Computed values

In the lab, SrF2 (Fm-3m) shows a volume of 15.54 Å³/atom (diffraction). Calculations on cubic SrF2 with PET-MAD-S 1.6+D3(BJ) (machine-learned potential) yield a volume of 16.1 A^3/atom.
With DFT-PBEsol, we obtain for Co2GeSi (space group P21) (-1% uniaxial strain along [100]) a strain energy of 0.948 meV atom⁻¹ and a σ_uniaxial (tensile > 0) of -2.681 GPa.
With MACE-MPA-0+D3(BJ) (machine-learned potential), we obtain for Mg2SnSiO6 (space group No. 8) a softest optical mode frequency at q = 0 (negative if unstable) of -44.66 cm-1.
With DFT (LDA), we obtain for TiReFeCo (space group No. 99) a formation enthalpy of -0.09 eV per atom.
With DFT-r2SCAN, we obtain for TlGaF4 (space group No. 119) a bulk modulus B of 27 GPa.
When unstrained TiO2 (anatase, I41/amd) is measured, the band gap is 3.2 eV (bulk value). Calculations on anatase (TiO2) (+3% biaxial strain in (100), no Poisson relaxation) with DFT-PBEsol yield a calculated VBM–CBM gap of 2.11 eV.
With DFT-PBE, we obtain for BeCd3S2Se2 (space group No. 156) an electron band mass of 0.14 m0.
With DFT-PBE, we obtain for BAlPSb (space group R3m) (at 4 GPa) a volume of 17.5 A^3/atom.
Measurements on Cu2CdSnSe4 (I-42m) find a = 5.834, c = 11.404 Å (experimental column) and a density of 5.78 g/cm³ (tetragonal, calculated from lattice parameters, X-ray). With DFT-PBEsol, we obtain for stannite Cu2CdSnSe4 an a of 5.803 Å, a c-axis lattice parameter of 11.39 Å, a theoretical density of 5.837 g/cm³, an avg. NN distance rNN of 2.446 Å, a shortest Sn–neighbor distance in the first coordination shell of 2.589 Å and a distance from tin to the furthest atom in its first coordination sphere of 2.589 Å.
With DFT-PBEsol, we obtain for MnPtNi6 (space group No. 123) a volume of 11.2 A^3/atom.
With MACE-MPA-0 (machine-learned potential), we obtain for La3Sn (space group No. 221) a Hill shear modulus of 23.44 GPa, a VRH Young's modulus of 58.54 GPa, an elastic constant C11 of 57.34 GPa, an elastic constant C12 of 29.52 GPa, an elastic constant C44 of 33.26 GPa and a Hill-averaged Poisson ratio of 0.248.
Calculations on SrAl2TiO6 (space group No. 155) with MACE-MPA-0+D3(BJ) (machine-learned potential) yield a volume of 10.1 A^3/atom.
With rev-vdW-DF2, we obtain for W5Ta (space group No. 65) a calculated VBM–CBM gap of 0.00 eV.
When unstrained SiC (phase not stated) is measured, the electron mass is 0.6 m_e (mean value). Calculations on 8H-SiC (-0.8% equibiaxial strain in (0001)) with GFN1-xTB (tight binding) yield an electron band mass of 0.54 m0.
Calculations on Co9Zn2In (space group No. 107) with DFT-PBE yield an a of 3.675 Å and a c-axis lattice parameter of 21.46 Å.
With DFT-r2SCAN, we obtain for RuNi (space group No. 123) a softest optical mode frequency at q = 0 (negative if unstable) of 185.2 cm-1.